compound; space group; system; measured; method; remark; result
NiAg2Al5; Pmm2; (001) in-plane biaxial strain of -2.4%; -; GGA-PBEsol; -; mean atomic volume 15.1 Å3/atom
SnGe2Se3; P-3m1; +3% biaxial (0001) strain at constant perpendicular cell length; -; GGA-PBEsol; -; "energy difference ΔE with respect to the unstrained lattice 17.16 meV atom⁻¹; ⟨σ_∥⟩ (tension positive) 3.737 GPa"
stishovite (SiO2); P42/mnm; -; C44 = 252 GPa (stishovite (rutile structure), 298 K), Poisson's ratio = 0.217 (single crystal, Hill average of measured single-crystal constants), longitudinal speed of sound = 11.7 km/s (stishovite, 298 K, isotropic average from elastic moduli), transverse speed of sound = 7.12 km/s (stishovite, polycrystal, 298 K, ultrasonic interferometry), Debye temperature = 1183 K (single crystal, from elastic constants, mean sound speed from measured single-crystal elastic constants); rigid-ion Morse (force field); -; "elastic modulus C44 129.7 GPa; VRH Poisson's ratio 0.290; polycrystalline P-wave velocity 11.10 km/s; polycrystalline transverse sound velocity 6.029 km/s; Debye temperature from elastic constants 986.9 K"
rock-salt SnSb; Fm-3m; +0.5% uniaxial strain along [001]; -; DFT-LDA; without LO-TO splitting; top zone-centre optical mode 90 cm^-1
SrCaAsBr; P4/mmm; -; -; GGA-PBE; -; frequency of the lowest Γ-point optical mode (negative values denote imaginary frequencies) 54.50 cm^-1
Zr3Al; Pm-3m; -; -; GGA-PBEsol; -; density of states N(E) averaged over approximately E_F ± 0.2 eV 0.727 states/eV per atom
Ru4GeSi3; R3; -; -; SevenNet-l3i5 (machine-learned potential); without LO-TO splitting; top zone-centre optical mode 416 cm^-1
TaNb3P4; Pmm2; (010) in-plane biaxial strain of +2.4%; -; r²SCAN; -; mean atomic volume 16.3 Å3/atom
CsCl-type MnRh; -; -; -; optB88-vdW; -; compression modulus 187 GPa
BaCaHf2O6; Amm2; -; -; GGA-PBE; doubtful; harmonic mean of the directional hole effective masses 2.094 mₑ
W3MoS2Se6; P3m1; +2.4% uniaxial strain along [11-20]; -; PET-OMat-S+D3(BJ) (machine-learned potential); -; "energy difference ΔE with respect to the unstrained lattice 5.922 meV atom⁻¹; stress along the uniaxial loading direction (positive for tension) 4.013 GPa"
CsB2C6; Amm2; -; -; GGA-PBE; -; "lattice parameter a 6.139 Å; b-axis lattice constant 5.107 Å; c-axis lattice parameter 9.058 Å; ρ 2.650 g/cm3; average nearest-neighbor distance 1.664 Å"
face-centered cubic iridium; -; -; bulk modulus = 365.79 GPa (298 K); rSCAN; -; compression modulus 376 GPa
Bi2RuFeO6; R3; -0.5% biaxial strain in the (0001) plane; -; GGA-PBEsol; -; ε_zz (z normal to the (0001) plane) 0.933 %
NbTi3Si4; Pmmm; -; -; PET-OMat-S (machine-learned potential); without LO-TO splitting; top zone-centre optical mode 381 cm^-1
Sn5MgO6; Pm; -; -; DFT-LDA; -; harmonic mean of the directional hole effective masses 0.958 mₑ